Computed values

PbCdSnTe3 [Imm2] by MACE-MPA-0 (machine-learned potential) (remark: without LO-TO splitting) → top optical phonon 106 cm-1
Ag2HgGeTe4 [I-4] by MACE-MPA-0 (machine-learned potential) (remark: without LO-TO splitting) → top optical phonon 173 cm-1
Ba3W2N6 [I4/mmm] by DFT (PBEsol) (remark: without LO-TO splitting) → top optical phonon 852 cm-1
Al3GaC2O2 [Fmm2] by DFT (PBEsol) (remark: without LO-TO splitting) → top optical phonon 802 cm-1
IrGe [P2_13] by optB88-vdW (remark: without LO-TO splitting) → top optical phonon 210 cm-1
RbSiH2 [C2], under biaxial strain of +2% in the (100) plane, other dimensions fixed by r2SCAN meta-GGA (remark: without LO-TO splitting) → top optical phonon 1930 cm-1
HfZrSi [P4/nmm] by PET-OMat-S (machine-learned potential) (remark: without LO-TO splitting) → top optical phonon 321 cm-1
GeAs2Te4 [R-3m], -3.6% strain applied along the [1-100] axis by DFT-LDA (remark: without LO-TO splitting) → top optical phonon 203 cm-1
CrGa [P2_13] by r2SCAN meta-GGA (remark: not the ground state; doubtful; without LO-TO splitting) → top optical phonon 333 cm-1
Co2Fe [C2/c], [010] axis strained by +2.4%, remaining dimensions unchanged by EAM (force field) (remark: without LO-TO splitting) → top optical phonon 298 cm-1
TiNbAl2 [P4/mmm] by DFT (PBEsol) (remark: without LO-TO splitting) → top optical phonon 328 cm-1
Tl4PI [R-3m], in the unit cell of Cs4PI by r2SCAN meta-GGA (remark: without LO-TO splitting) → top optical phonon 185 cm-1
TiPtPd2 [P4/mmm], in the unit cell of HfPtPd2 by PET-OMAD-S (machine-learned potential) (remark: without LO-TO splitting) → top optical phonon 177 cm-1
Pt2CoAl3 [P4/mmm], -1.5% strain applied along the [110] axis by HSE06 hybrid DFT (remark: without LO-TO splitting) → top optical phonon 391 cm-1
Li2O (lithium oxide) [P4_2/mnm], -0.75% strain applied along the [100] axis by DFT (PBEsol) (remark: without LO-TO splitting) → top optical phonon 696 cm-1; vs measured: unstrained Li2O (antifluorite, Fm-3m): highest zone-centre phonon 520 cm⁻¹ (powder, Raman spectroscopy)
Y4GaN5 [Immm], on the lattice of Sc4GaN5 by DFT (PBEsol) (remark: without LO-TO splitting) → top optical phonon 751 cm-1